Computed values

Crystal  Space group  System  Functional  Remark  Result  experiment
rhombohedral Sn2GeSi  R3m, No. 160  biaxial ε_∥ = -3%, (0001) plane  r2SCANh  doubtful  theoretical smallest direct gap 0.707 eV  -
Ir3Ga2Al  P4/mmm  -  r2SCAN-L  -  formation energy -0.59 eV per atom  -
tetragonal Hg2Cd3SeTe4  I-4m2, No. 119  -  LDA  -  shear modulus (Hill average) 13.46 GPa; Young's modulus (Hill average) 37.32 GPa; elastic constant C11 81.26 GPa; elastic constant C12 36.70 GPa; elastic constant C13 49.21 GPa  -
cubic PtVHf2  Fm-3m, No. 225  -  PBEsol  -  volume 17.2 Å³ per atom  -
CdO  Fm-3m  -  vdW-DF-cx  -  volume 13.0 Å³ per atom  volume 12.95 Å³/atom (diffraction)
monoclinic Ag3SbS2Te2  C2, No. 5  -  HISS  -  volume 28.4 Å³ per atom  -
Al3B2As5  Imm2  +1.5% biaxial strain in the (100) plane  PET-MAD-S 1.6+D3(BJ) (machine-learned potential)  -  volume 19.1 Å³ per atom  -
hexagonal PdNbGe  P63mc, No. 186  -  r2SCAN  -  density 9.410 g/cm³; mean distance to the nearest neighbour 2.611 Å; lattice constant a 4.327 Å; lattice constant c 5.920 Å; mean distance from the Nb site to its 14 nearest neighbours 2.915 Å  -
monoclinic ZrHf3O8  Pm, No. 6  -  r2SCAN  -  mean distance from Hf to its 9 nearest neighbours 2.266 Å; mean distance from Zr to its 9 nearest neighbours 2.272 Å  -
tetragonal BiCa2K2As  P4mm, No. 99  -  MACE-MPA-0+D3(BJ) (machine-learned potential)  -  formation energy -0.79 eV per atom  -
rhombohedral caesium nitrate  R3m, No. 160  -  MACE-MPA-0 (machine-learned potential)  -  shear modulus (Hill average) 4.33 GPa; Young's modulus (Hill average) 11.85 GPa; elastic constant C11 24.94 GPa; elastic constant C12 12.65 GPa; elastic constant C13 12.64 GPa; elastic constant C33 15.63 GPa  -
cubic GaLi3  Fm-3m, No. 225  under an applied pressure of 3 GPa  PBEsol  -  density of states within about 0.2 eV of the Fermi level 0.371 states/eV per atom; mean Fermi velocity 8.430 10⁵ m/s  -
rhombohedral Al2Ga2P3Sb  R3m, No. 160  -  LDA  -  elastic constant C44 38.62 GPa; Poisson's ratio (Hill average) 0.260; Vickers hardness (empirical estimate) 6.556 GPa; longitudinal speed of sound in a polycrystal 5.865 km/s; transverse speed of sound in a polycrystal 3.340 km/s; elastic Debye temperature 395.9 K  -
rhombohedral BiSrO3  R3, No. 146  -  r2SCAN  -  formation energy -1.96 eV per atom  -
tetragonal WBaS4  I41/a, No. 88  -  r2SCAN+SOC  -  hole mass (harmonic mean over directions) 1.423 m_e  -
orthorhombic chromium monoboride  -  -  AM05  -  volume 8.1 Å³ per atom  volume 8.50 Å³/atom (diffraction)
tetragonal AgSr2LiO4  P4/mmm, No. 123  +1.5% uniaxial deformation along [001]  AM05  -  lowest optical phonon at the zone centre (negative if imaginary) 99.55 cm⁻¹  -
tetragonal ZnPt3V2  P4/mmm, No. 123  -0.75% uniaxial deformation along [001]  r2SCAN  -  mean transverse strain 0.215 %  -
orthorhombic In2Ba  Imma, No. 74  biaxial ε_∥ = +1.5%, (001) plane  r2SCAN  -  lattice constant a 5.356 Å; lattice constant b 8.740 Å; lattice constant c 8.509 Å; density 6.120 g/cm³; mean distance to the nearest neighbour 3.185 Å; shortest distance from Ba to its first shell of neighbours 3.575 Å  -
tetragonal HgMg5O6  P4/mmm, No. 123  -  MACE-MPA-0 (machine-learned potential)  -  bulk modulus 119 GPa  -
Ba2Ag8ZnHg  P-6m2  -  BLYP  -  density of states within about 0.4 eV of the Fermi level 0.440 states/eV per atom  -
tetragonal Zn2PdZr3  P4mm, No. 99  -  r2SCAN+D3(BJ)-ATM+SOC  -  volume 18.4 Å³ per atom  -
Ti2Pt2GeSi  R3m  -  PBEsol  -  bulk modulus 174 GPa  -
trigonal Pt5S3Se5Te2  P3m1, No. 156  biaxial ε_∥ = -2%, (0001) plane  r2SCAN+D3(BJ)  -  volume 21.1 Å³ per atom  -
monoclinic Ni2ReCa2  C2/m, No. 12  -  r2SCAN  -  volume 18.9 Å³ per atom  -
HfTaWMo  Cmm2  on the lattice of TiTaWMo  SG4  -  theoretical band gap 0.00 eV  -
Pb3Hg2SeTe4  R-3m  -  MACE-MPA-0 (machine-learned potential)  -  lowest optical phonon at the zone centre (negative if imaginary) -31.75 cm⁻¹  -
tetragonal Rh3Nb2V  P4/mmm, No. 123  lattice parameters set to TaNb2Rh3 values  r2SCAN  without LO-TO splitting  highest zone-center phonon 230 cm⁻¹  -
Ti2NbAu  Fm-3m  -  HSE06  -  theoretical band gap 0.00 eV  -
Hg2Zn4TeSSe4  C2  -  HISS  -  electron effective mass 0.12 electron masses  -
cubic Co2LiSi  Fm-3m, No. 225  lattice parameters set to MnCo2Si values  AM05  -  lowest optical phonon at the zone centre (negative if imaginary) 220.0 cm⁻¹  -
Pb4CdTe5  I4/mmm  -  optB88-vdW  -  formation energy -0.47 eV per atom  -